| formula | symmetry | experiment | theory | remark | formation energy from the elements [eV atom⁻¹] |
|---|---|---|---|---|---|
| KYbW2O8 | C2/c | - | DFT-PBEsol | - | -2.46 |
| Ca12Al14O33 (C12A7) | I-4 | Ca12Al14O33 (mayenite, I-43d): formation enthalpy = -19431 kJ/mol (298 K) | r2SCANh | - | -3.32 |
| A15 V3Ir | - | - | r2SCAN+D4 | - | -0.57 |
| NdGaO3 (neodymium gallate) | Pnma | - | vdW-DF2 | - | -2.82 |
| full-Heusler Co2VGa | - | formation enthalpy = -113 kJ/mol, or -0.294 eV per atom (at 298 K, by direct synthesis calorimetry) | DFT (r2SCAN) | - | -0.32 |
| Rh2TiSn | I4/mmm | - | rev-vdW-DF2 | - | -0.73 |
| Ba1 O8 Se1 V2 | Pnma | - | MS2 | - | -2.21 |
| rock-salt lanthanum antimonide | - | formation enthalpy = -70.8 kcal/mol (NaCl type) | BLYP | - | -1.33 |
| CsOs2O6 | Fd-3m | - | vdW-DF-cx | - | -1.32 |
| nickel molybdenum oxide (Ni2Mo3O8) | P63mc | - | revPBE+D3 | D3 may have made this false | -1.41 |
| K2S | Fm-3m | formation enthalpy = -91 kcal/mol (298 K) | HSE06+D3 | - | -1.26 |
| CaCl2-type CaBr2 | Pnnm | formation enthalpy = -675 kJ/mol (298 K) | OFR2 | - | -2.11 |
| CaZn2 | Imma | formation enthalpy = -22.5 kcal/mol, or -0.325 eV/atom (298 K) | BEEF-vdW | - | -0.32 |
| Cs5 P5 Se12 | P-4 | - | DFT-PBEsol | - | -0.62 |
| Ba3MgTa2O9 (barium magnesium tantalate) | P-3m1 | - | r2SCAN+D4 | - | -3.36 |
| GdRh2Si2 | I4/mmm | - | revPBE+D3 | - | -1.21 |
| Hg3AsS4Br | P63mc | - | hybrid DFT (HSE06) | - | -0.29 |
| akimotoite (magnesium metasilicate) | R-3 | formation enthalpy = -1486.6 kJ/mol (ilmenite, 298.15 K) | DFT (LDA) | - | -3.13 |
| 1T-HfTe2 | P-3m1 | - | DFT (LDA) | - | -0.81 |
| chromium carbide (Cr23C6) | Fm-3m | formation enthalpy = -0.13039 eV/atom | OFR2 | - | -0.07 |
| sylvanite AgAuTe4 | - | - | r2SCANh | - | -0.10 |
| Na2Ti2As2O | I4/mmm | - | optB86b-vdW | - | -1.32 |
| Ruddlesden–Popper Sr3Ti2O7 | I4/mmm | - | vdW-DF2 | - | -3.45 |
| B2 CoAl | Pm-3m | formation enthalpy = -108 kJ/mol | r2SCAN+D3 | - | -0.56 |